compound & symmetry & system & functional & result & experiment \\
\hline
zinc tungsten oxide ZnWO$_3$ & #167 & uniaxially strained by +1.5% along [11$\bar{2}$0] & DFT (PBEsol) & density of states within about 0.2 eV of the Fermi level 0.403 states/eV per atom; energy relative to the unstrained cell 1.770 meV/atom; uniaxial stress, positive in tension 3.846 GPa & - \\
InGaSb2N4 & Pm & on the lattice of InGaAl2N4 & DFT (PBEsol) & density of states within about 0.2 eV of the Fermi level 0.133 states/eV per atom & - \\
Ni-Pt-Ag-Al compound NiPtAgAl & #216 & - & AM05 & density of states within about 0.2 eV of the Fermi level 0.505 states/eV per atom; mean Fermi velocity 5.904 10⁵ m/s & - \\
GeCdS$_2$ & #123 & - & rVV10 & density of states within about 0.2 eV of the Fermi level 0.070 states/eV per atom; shear modulus (Hill average) 36.53 GPa; Young's modulus (Hill average) 92.85 GPa; elastic constant C11 115.2 GPa; elastic constant C12 54.77 GPa; elastic constant C13 32.95 GPa & - \\
Nb3Ir & Pm-3n & - & r2SCAN meta-GGA & density of states within about 0.2 eV of the Fermi level 0.556 states/eV per atom & - \\
Ti$_2$SiGe & #12 & - & WC & density of states within about 0.2 eV of the Fermi level 0.520 states/eV per atom & - \\
Cr$_2$O$_3$S$_3$ & #65 & - & DFT (PBEsol) & density of states within about 0.2 eV of the Fermi level 0.449 states/eV per atom & - \\
zirconium niobium nitride ZrNbN$_2$ & #187 & uniaxially strained by +2.4% along [11$\bar{2}$0] & DFT (PBE) & density of states within about 0.2 eV of the Fermi level 0.421 states/eV per atom; mean Fermi velocity 4.102 10⁵ m/s; energy relative to the unstrained cell 8.304 meV/atom; uniaxial stress, positive in tension 9.711 GPa & - \\
half-Heusler MgCuSb & F-43m & -1.5% biaxial strain in the (001) plane & DFT (PBE) & density of states within about 0.2 eV of the Fermi level 0.148 states/eV per atom; energy relative to the unstrained cell 3.455 meV/atom; mean in-plane stress, positive in tension -1.699 GPa & - \\
Ni$_4$GeSi$_3$ & #6 & sheared by +3.6% between the [001] and [100] axes & r2SCAN meta-GGA & density of states within about 0.2 eV of the Fermi level 0.261 states/eV per atom & - \\
Ni-Cu-Sn compound Ni$_3$Cu$_3$Sn$_2$ & #25 & under biaxial strain of -0.5% in the (001) plane & TPSS & density of states within about 0.2 eV of the Fermi level 0.534 states/eV per atom & - \\
NbMoCN & #5 & under biaxial strain of -3% in the (001) plane, other dimensions fixed & DFT-LDA & density of states within about 0.2 eV of the Fermi level 0.168 states/eV per atom & - \\
Ga$_2$NP & #156 & keeping the Al$_2$NP lattice & DFT (PBEsol) & density of states within about 0.2 eV of the Fermi level 0.082 states/eV per atom & - \\
CoNi2Pd & P2/m & - & optB88-vdW & density of states within about 0.2 eV of the Fermi level 1.377 states/eV per atom; mean Fermi velocity 2.484 10⁵ m/s; spin polarisation near the Fermi level -78.22 %; largest spin moment on one atom 1.740 μB & - \\
HfV2W3 & Cmmm & - & DFT-LDA & density of states within about 0.2 eV of the Fermi level 0.940 states/eV per atom & - \\
rock-salt YSe & Fm-3m & at 0.5 GPa & DFT (PBEsol) & density of states within about 0.2 eV of the Fermi level 0.491 states/eV per atom; mean Fermi velocity 8.552 10⁵ m/s; melting point 2330 K & YSe (Fm-3m) at ambient pressure: melting point 2390 K (polycrystal, visual polythermal analysis) \\